Calculated properties

## ordered Cd0.2Hg0.8Te (I-4m2, #119)
r2SCAN results
remark: without LO-TO splitting
highest-frequency Γ mode without LO–TO splitting: 145 cm^-1
lab value: Cd0.2Hg0.8Te (alloy, F-43m): highest zone-centre phonon 153.7 cm⁻¹ (film, 30 K, far-infrared reflectivity)

## AgAuZr2 (Cmmm, #65)
PET-OMat-S (machine-learned potential) results
isotropic shear modulus μ (Hill approximation): 25.04 GPa
E_Hill: 69.36 GPa
Hill-averaged Poisson ratio: 0.385
polycrystalline longitudinal elastic wave velocity v_l: 3.609 km/s
polycrystalline shear wave velocity: 1.562 km/s
Debye temperature (elastic): 194.5 K

## Al2Ca3Te6 (R3, #146), (0001) in-plane biaxial strain of -3%
PET-OMAD-S (machine-learned potential) results
ΔE vs. the undeformed cell: 8.957 meV atom⁻¹
mean in-plane stress (negative in compression): -1.445 GPa

## IrCdRbI2Br2Cl2 (P1, #1)
HSE06 results
ρ: 4.537 g cm⁻³
average nearest-neighbor distance ⟨d_NN⟩: 2.594 Å
lattice parameter along the a axis: 6.818 Å
length of lattice vector b: 6.928 Å
lattice parameter c: 7.748 Å
average distance from Br to its 2 nearest neighbors: 2.644 Å

## Cd4Zn2SeTe5 (P3m1, #156), (0001) in-plane biaxial strain of +3%
HSE06 results
remark: without LO-TO splitting
highest-frequency Γ mode without LO–TO splitting: 214 cm^-1

## Pt2TiSe5Te (Cm, #8), at 6 GPa
rVV10 results
softest optical mode frequency at q = 0 (negative if unstable): 53.06 cm^-1

## ScYRb2Se4 (P2/m, #10), under uniaxial strain of -1.2% in the [001] direction
r2SCAN results
softest optical mode frequency at q = 0 (negative if unstable): 59.48 cm^-1
average ε_∞: 5.313
long-wavelength refractive index n_∞ averaged over polarisation directions: 2.305

## CaGe (Cmcm, #63), (001) in-plane biaxial strain of +1.5%
r2SCAN results
mean atomic volume: 25.2 Å³/atom

## GaSr2Si (C2, #5)
MACE-MPA-0 (machine-learned potential) results
highest zone-center phonon frequency of the computed cell: 217.2 cm^-1

## YMg2 (I4/mmm, #139)
PET-OMAD-S (machine-learned potential) results
remark: doubtful: it relaxed to a cell whose proportions differ from the given one's by over 8%; without LO-TO splitting
highest-frequency Γ mode without LO–TO splitting: 215 cm^-1

## MoHfS3Te (P3m1, #156), at 0.5 GPa
r²SCAN+D3(BJ) results
remark: without LO-TO splitting
highest-frequency Γ mode without LO–TO splitting: 437 cm^-1

## SrN3Cl (P21/m)
r2SCAN results
softest optical mode frequency at q = 0 (negative if unstable): 81.61 cm^-1
average ε_∞: 3.058
long-wavelength refractive index n_∞ averaged over polarisation directions: 1.749

## TiZrP2O (C2/m, #12)
r2SCAN results
mean atomic volume: 17.3 Å³/atom

## BiZnTi (I4/mmm, #139), [110], [001] shear strain component = +5.4%
HSE06 results
remark: without LO-TO splitting
highest-frequency Γ mode without LO–TO splitting: 277 cm^-1

## La2TiNbGe2 (P-4m2), +2% biaxial strain in the (001) plane, other dimensions held
r2SCAN results
density of states within about 0.2 eV of the Fermi energy: 0.843 states/eV per atom
ΔE vs. the undeformed cell: 10.27 meV atom⁻¹
mean in-plane stress (negative in compression): 3.301 GPa

## Hf3ZrGe4Sb4 (I4mm)
PBEsol results
mean atomic volume: 20.3 Å³/atom